| formula | symmetry | case | observed | theory | remark | result |
|---|---|---|---|---|---|---|
| ordered Ta₀.₅Nb₀.₅C | #166 | - | - | PBEsol | - | lattice constant a 3.142 Å; lattice constant c 15.41 Å; density 11.26 g/cm³; mean distance to the nearest neighbour 2.217 Å; shortest distance from Nb to its first shell of neighbours 2.233 Å; longest distance from Nb to its first shell of neighbours 2.233 Å |
| Al₂Mg₃N₄ | #15 | biaxially strained by +2% in the (100) plane | - | HSE06@PBE | - | computed band gap 3.71 eV |
| LuCr4Al8 | I4/mmm | - | - | PBE | - | net moment 0.00 μB/atom |
| CdNiO₂ | #166 | - | - | LDA | - | largest spin moment on one atom 1.432 μB |
| RbCaBr2I | Pmma | - | - | LDA | - | mean electron mass 0.33 m_e |
| F₃Ni₂P₃Ti₂ | #146 | - | - | PBEsol | - | density of states within about 0.2 eV of the Fermi level 0.670 states/eV per atom |
| C₄NbTa₄W₃ | #6 | - | - | r2SCAN | - | computed band gap 0.00 eV |
| ordered Sn₀.₁₂₅Si₀.₈₇₅ | #8 | - | - | vdW-DF2 | - | computed band gap 0.40 eV |
| HfZrS4 | P-4m2 | - | - | PET-MAD-S 1.6 (machine-learned potential) | - | volume 20.9 Å³/atom |
| NbW | #65 | using the WMo cell parameters | - | PBE | - | density of states within about 0.2 eV of the Fermi level 0.550 states/eV per atom; mean Fermi velocity 8.253 10⁵ m/s |
| Fe3Ag | Pm-3m | - | - | LDA | - | computed band gap 0.00 eV |
| perovskite calcium ruthenium trioxide | - | -0.8% [100] uniaxial strain | - | PBEsol | - | density of states within about 0.4 eV of the Fermi level 0.669 states/eV per atom; spin polarisation near the Fermi level -13.15 %; largest spin moment on one atom 0.635 μB; energy relative to the unstrained cell 0.393 meV/atom; uniaxial stress, positive in tension -1.311 GPa |
| O₉Pb₂V₃ | #9 | - | - | r2SCAN | - | largest spin moment on one atom 1.000 μB |
| cubic indium phosphide | #216 | biaxially strained by -1.2% in the (001) plane | InP (F-43m): band gap = 1.3 eV (p-type) | r2SCAN0 | - | computed smallest direct gap 2.408 eV |
| SeTe₅Zn₆ | #156 | +1% [11̄00] uniaxial strain | - | PBEsol | - | hole mass (harmonic mean over directions) 0.216 m_e; energy relative to the unstrained cell 0.509 meV/atom; uniaxial stress, positive in tension 0.659 GPa |
| Si | Pm-3m | at 2.5 GPa | - | r2SCAN | - | density of states within about 0.2 eV of the Fermi level 0.392 states/eV per atom; mean Fermi velocity 13.67 10⁵ m/s |
| ordered GeS₀.₅Se₀.₅ | - | two-dimensional structure | - | r2SCAN | - | ionization energy 4.30 eV |
| AlHfN₃Zr | #156 | - | - | r2SCAN | - | volume 10.7 Å³/atom |
| Hf₂N₃Ti | #71 | - | - | PBE | - | longest distance from Hf to its first shell of neighbours 2.255 Å |
| ordered Na₀.₅Li₀.₅SbF₆ | #166 | +1.6% (101̄0) biaxial strain, out-of-plane dimension fixed | - | RPBE | doubtful | hole mass (harmonic mean over directions) 5.334 m_e |
| ordered Si₀.₅Ge₀.₅ | #44 | biaxially strained by -0.75% in the (100) plane | Si0.5Ge0.5 (diamond-type random alloy, Fd-3m): highest zone-centre phonon = 490 cm⁻¹ (film, 300 K, Raman scattering) | Tersoff (force field) | without LO-TO splitting | top optical phonon 526 cm-1 |
| NiAg | P4/mmm | - | - | SevenNet-0 (machine-learned potential) | without LO-TO splitting | top optical phonon 214 cm-1 |
| Al₃As₂Sb | #8 | - | - | SevenNet-l3i5 (machine-learned potential) | - | bulk modulus 60 GPa |
| Mo4GaSe8 | F-43m | - | volume = 20.17 Å³/atom (diffraction) | MACE-MPA-0 (machine-learned potential) | - | volume 21.0 Å³/atom |